Computed values

## famatinite Cu3SbS4 in #121, Ge substitutional on S (Ge_S), 1 in 16
r2SCAN meta-GGA results
lattice constant a: 5.380 Å
lattice constant c: 10.80 Å
mean distance from the doped site to its 4 nearest neighbours: 2.479 Å
change in volume per atom: 0.875 %

## trigonal SrHfB2C2 in #164
r2SCAN meta-GGA results
lattice constant a: 2.965 Å
lattice constant c: 8.202 Å
density: 8.292 g/cm³
mean distance to the nearest neighbour: 2.028 Å
shortest distance between two atoms: 1.712 Å

## orthorhombic Ba2SiSe4 in #40
r2SCAN meta-GGA results
lattice constant a: 10.61 Å
lattice constant b: 11.03 Å
lattice constant c: 7.732 Å

## monoclinic K5AuCl4 in #12, Ba substitutional on K (Ba_K) (next to 6 Cl), 1 in 25
r2SCAN meta-GGA results
lattice constant a: 15.09 Å
lattice constant b: 4.484 Å
lattice constant c: 11.15 Å
mean distance from the doped site to its 6 nearest neighbours: 3.077 Å
change in volume per atom: 1.355 %

## tetragonal Pd4Au4Bi in #139
r2SCAN meta-GGA results
lattice constant a: 8.763 Å
lattice constant c: 4.021 Å
density: 15.30 g/cm³
mean distance to the nearest neighbour: 2.860 Å
shortest distance between two atoms: 2.850 Å

## CdHg2SeTe2 in Imm2
r2SCAN meta-GGA results
lattice constant a: 4.563 Å
lattice constant b: 4.566 Å
lattice constant c: 19.18 Å

## orthorhombic HgSe in #31
DFT (PBEsol) results
lattice constant a: 11.83 Å
lattice constant b: 4.128 Å
lattice constant c: 6.556 Å
density: 8.699 g/cm³
mean distance to the nearest neighbour: 2.588 Å
shortest distance between two atoms: 2.576 Å
experiment: HgSe (tiemannite, F-43m): density = 8.3 g/cm³

## rhombohedral Cd10Hg2SbSe11 in #146
r2SCAN meta-GGA results
lattice constant a: 7.526 Å
lattice constant c: 43.19 Å

## hexagonal TiNiSi in #189, Ge substitutional on Si (Ge_Si) (next to 3 Ni and 6 Ti), 1 in 9
r2SCAN meta-GGA results
lattice constant a: 6.076 Å
lattice constant c: 3.667 Å
mean distance from the doped site to its 9 nearest neighbours: 2.526 Å
change in volume per atom: 0.620 %

## LaPdBi2 in C2/m
DFT (PBEsol) results
lattice constant a: 6.617 Å
lattice constant b: 6.617 Å
lattice constant c: 10.16 Å

## YSc3Cu4 in P4/mmm, Hf substituting for Sc (site 1 of 3), 1 in 12
r2SCAN meta-GGA results
lattice constant a: 4.650 Å
lattice constant c: 6.624 Å
mean distance from the doped site to its 8 nearest neighbours: 2.726 Å
change in volume per atom: -0.005 %

## tetragonal MgAg2GeS4 in #82, Sn substitutional on Ge (Sn_Ge), 1 in 5
r2SCAN meta-GGA results
lattice constant a: 5.768 Å
lattice constant c: 10.90 Å
mean distance from the doped site to its 4 nearest neighbours: 2.408 Å
change in volume per atom: 1.302 %

## rhombohedral CsLaS2 in #166
r2SCAN meta-GGA results
lattice constant a: 4.334 Å
lattice constant c: 24.25 Å
experiment: a = 4.306, c = 24.08 Å (α-NaFeO2 type, X-ray diffraction)

## trigonal AlB5N6 in #156, Si substitutional on B (Si_B) (site 3 of 5), 5% Si
r2SCAN meta-GGA results
lattice constant a: 2.663 Å
lattice constant c: 13.29 Å
mean distance from the doped site to its 4 nearest neighbours: 1.730 Å
change in volume per atom: 2.475 %

## NiB2O4 in C2/c, Br substituting for O (site 1 of 2), 6.25% Br
r2SCAN meta-GGA results
remark: not the ground state
lattice constant a: 10.35 Å
lattice constant b: 5.679 Å
lattice constant c: 4.693 Å
mean distance from the doped site to its 2 nearest neighbours: 2.199 Å
change in volume per atom: 16.26 %

## cubic Ti2C, P substitutional on C (P_C), 12.5% P
r2SCAN meta-GGA results
lattice constant a: 8.732 Å
mean distance from the doped site to its 6 nearest neighbours: 2.322 Å
change in volume per atom: 3.897 %

## monoclinic Ba2ThCu2S5 in #12
r2SCAN meta-GGA results
lattice constant a: 13.66 Å
lattice constant b: 4.129 Å
lattice constant c: 9.438 Å
experiment: a = 13.562, b = 4.116, c = 9.355 Å (100 K, X-ray diffraction, on the paper's own axes)

## Y5PdTe4, (110) film, about 13 Å thick (on the ordered crystal's own axes)
DFT (PBEsol) results
lattice constant a: 6.063 Å
lattice constant b: 13.44 Å
mean distance to the nearest neighbour: 2.866 Å
height between the outermost atoms: 12.36 Å

## hexagonal SrIrZn2 in #194, Au substitutional on Zn (Au_Zn), 1 in 16
r2SCAN meta-GGA results
lattice constant a: 4.313 Å
lattice constant c: 10.77 Å
mean distance from the doped site to its 6 nearest neighbours: 2.725 Å
change in volume per atom: 0.869 %

## corundum-type Ti2O3 in #167, Sn substitutional on Ti (Sn_Ti), 1 in 16
r2SCAN meta-GGA results
lattice constant a: 5.158 Å
lattice constant c: 13.75 Å
mean distance from the doped site to its 6 nearest neighbours: 2.297 Å
change in volume per atom: 2.368 %

## Mg2TaPd9 in P4/mmm
r2SCAN meta-GGA results
lattice constant a: 3.925 Å
lattice constant c: 11.86 Å

## orthorhombic Y2Ge5 in #59
r2SCAN meta-GGA results
lattice constant a: 3.903 Å
lattice constant b: 3.999 Å
lattice constant c: 18.85 Å
density: 6.107 g/cm³
mean distance to the nearest neighbour: 2.669 Å
shortest distance between two atoms: 2.467 Å

## trigonal Bi2STeCl2 in #156, Sb substitutional on Te (Sb_Te), 25% Sb
r2SCAN+D3(BJ) results
lattice constant a: 4.098 Å

## tetragonal La2AgAl7 in #115
r2SCAN meta-GGA results
lattice constant a: 4.369 Å
lattice constant c: 11.07 Å